First-principles data

* Hg4LaZn (space group Pmma, No. 51): PET-OMAD-S (machine-learned potential) (remark: without LO-TO splitting) highest Γ-point phonon frequency 158 cm^-1
* B2 CoFe (space group Pm-3m): SevenNet-l3i5 (machine-learned potential) atomic volume 11.5 Å³/atom [expt.: volume = 11.66 Å³/atom (diffraction)]
* GaSeBr7 (space group Pc, No. 7), under uniaxial strain of +2% in the [100] direction: PBEsol0 calculated band-gap energy 3.81 eV
* Zr3SnSe6Te2 (space group P1, No. 1), 3 GPa: DFT (LDA) calculated band-gap energy 0.00 eV
* C20H14S2 (space group P2_1/c, No. 14), 1 GPa: DD-RSH-CAM calculated band-gap energy 2.47 eV
* NiAuPd3Al (space group P-6m2): PET-OMat-S (machine-learned potential) (remark: without LO-TO splitting) highest Γ-point phonon frequency 240 cm^-1
* CoIr3 (space group Pm-3m): DFT (LDA) electronic DOS in a window of about ±0.2 eV centered on the Fermi energy 1.391 states/eV per atom, Fermi-surface average of v_F 4.102 10⁵ m/s
* FeRuCo16 (space group C2/m, No. 12): DFT (r2SCAN) electronic DOS in a window of about ±0.4 eV centered on the Fermi energy 0.734 states/eV per atom, spin polarisation in the vicinity of the Fermi level -60.40 %, maximum local spin moment 2.986 Bohr magnetons
* C6H16Al2Cl4N2 (space group P-1, No. 2), 0.5 GPa: DSH calculated smallest valence-to-conduction band gap at the same k-point 9.521 eV
* Cd3S2Te (space group P-3m1, No. 164): hybrid DFT (HSE06) electronic DOS in a window of about ±0.4 eV centered on the Fermi energy 0.103 states/eV per atom
* AgCu2Bi4 (space group R-3m), at 6 GPa: hybrid DFT (HSE06) electronic DOS in a window of about ±0.2 eV centered on the Fermi energy 0.365 states/eV per atom
* Sc2Ti6N (space group Fm-3m), +3% uniaxial strain along [001]: hybrid DFT (HSE06) electronic DOS in a window of about ±0.2 eV centered on the Fermi energy 0.879 states/eV per atom
* TiTaNbN3 (space group P3m1): DFT (r2SCAN) length of lattice vector a 3.054 Å, cell length c 7.673 Å, D_calc 9.745 g/cm3, average distance from each atom to its closest neighbor 2.157 Å
* cubic perovskite TlNiF3, -1% isotropic strain within the (110) plane: r2SCAN+rVV10 magnetization M 0.00 μ_B/atom [expt.: unstrained TlNiF3 (6H, P63/mmc): saturation moment per atom = 0.084 μB (77 K)]
* ordered Hf2.5Zr0.5Rh2 (space group P4/mmm, No. 123): PET-OMat-S (machine-learned potential) lowest Γ-point phonon frequency excluding acoustic modes (imaginary reported as negative) 38.96 cm^-1
* AlAsO4 (space group C222_1, No. 20): DFT (r2SCAN) D_calc 3.026 g/cm3, average distance from each atom to its closest neighbor 1.693 Å, length of lattice vector a 7.157 Å, lattice constant b 7.169 Å, cell length c 7.097 Å, average distance from the Al site to its 4 nearest neighbors 1.748 Å [expt.: AlAsO4 (alarsite, P3121): density = 3.32 g/cm³]
* Au6Sn5 (space group C2/c): SG4 electronic DOS in a window of about ±0.4 eV centered on the Fermi energy 0.373 states/eV per atom
* ordered H3In0.5Ga0.5NF3 (space group Cm, No. 8): DFT-PBEsol electron band mass 0.55 m_0
* Mg6Pd8BiAs (space group P2/m, No. 10): DFT (r2SCAN) calculated band-gap energy 0.00 eV
* Cr2Ru3Sn (space group P4/mmm, No. 123), at the lattice parameters of Cr2Ru3Al: DFT (r2SCAN) magnetization M 0.69 μ_B/atom
* AsS2 (space group P-3m1): PET-MAD-S 1.6 (machine-learned potential) (remark: doubtful: it includes the strain energy of another functional's geometry) structural energy difference relative to the P21 form 122.4 meV per atom
* ScZrP2 (space group Imma): MS-B86bl electronic DOS in a window of about ±0.4 eV centered on the Fermi energy 0.334 states/eV per atom
* C12H4I4O2S4 (space group P-1, No. 2): DFT (LDA) calculated band-gap energy 0.00 eV
* Ti3NiS6 (space group R-3, No. 148), under uniaxial strain of -3% in the [1-100] direction: PBEsol+DMFT max. long-lived d moment (PM state) 0.307 Bohr magnetons, largest equal-time local magnetic moment of any d shell 1.506 Bohr magnetons, m*/m_band 1.434
* Pb2CdBi2 (space group I4/mmm): DFT (r2SCAN) (remark: doubtful: it relaxed to a cell whose proportions differ from the given one's by over 8%) enthalpy of formation 0.18 eV/atom
* CdCoAl4O8 (space group F-43m, No. 216), at the lattice parameters of CoCuAl4O8: DFT (LDA) maximum local spin moment 2.318 Bohr magnetons
* PuZn2 (space group Fd-3m, No. 227): DFT-PBEsol magnetization M 1.80 μ_B/atom
* ordered RhAl0.5In0.5O4 (space group P-1, No. 2): DFT (r2SCAN) electronic DOS in a window of about ±0.4 eV centered on the Fermi energy 0.557 states/eV per atom
* Mn6FeGaN2 (space group Fm-3m): DFT-PBEsol enthalpy of formation -0.32 eV/atom
* Hg3Ni4Si (space group P4/mmm), at 9 GPa: DFT-PBEsol electronic DOS in a window of about ±0.2 eV centered on the Fermi energy 0.447 states/eV per atom
* ScZrBi (space group I4/mmm, No. 139), -4.5% isotropic strain within the (110) plane: MACE-MPA-0 (machine-learned potential) E(ε) − E(0) 59.88 meV per atom, average in-plane stress (σ_xx + σ_yy)/2 (tensile > 0) -9.777 GPa
* SbB3N4 (space group Cm, No. 8): rev-vdW-DF2 lowest Γ-point phonon frequency excluding acoustic modes (imaginary reported as negative) 98.77 cm^-1